DFT results

With r²SCAN, we obtain for Ag2HfS3 (space group Cmce) a calculated band gap of 1.36 eV.
With HSE, we obtain for Mg₃Se₂S (space group Cc) a calculated band gap of 3.81 eV.
With r²SCAN+rVV10, we obtain for nickel phosphorus triselenide (space group C2/m) a calculated band gap of 1.22 eV. As measured, it has an optical gap of 1.2 eV.
With HSE, we obtain for HfZr₂Se₆ (space group P3̄m1) a calculated band gap of 1.11 eV.
Calculations on CuNbO₃ (space group C2/m) with r²SCANh yield a calculated band gap of 2.00 eV. Experimentally, it has a band gap of 2.0 eV (monoclinic).
Calculations on ordered Ba₀.₅Sr₀.₅Y₂O₄ (space group Pmc2₁) with HSE yield a calculated band gap of 4.98 eV.
With HSE, we obtain for K2Ag2SnSe4 (space group P2/c) a calculated band gap of 1.79 eV. In experiments on K2Ag2SnSe4 (monoclinic), the band gap is 1.8 eV (single crystal).
Calculations on K₂Pb₂O₃ (space group I2₁3) with HSE yield a calculated band gap of 2.26 eV.
Calculations on Ba3Al2N4 (space group Pnna) with r²SCAN yield a calculated band gap of 2.03 eV.
With HSE06 with spin-orbit coupling, we obtain for cubic indium monoarsenide (space group F4̄3m) a calculated band gap of 0.30 eV. Experiment gives it a band gap of 0.35 eV (cubic, 293 K).
With HSE, we obtain for RbMnVO₄ (space group P6₃) a calculated band gap of 3.68 eV.
Calculations on LiMgN (space group Pnma) with r²SCAN+rVV10 yield a calculated band gap of 2.93 eV. As measured, LiMgN (alloy, Fm-3m) has a band gap of 3.3 eV.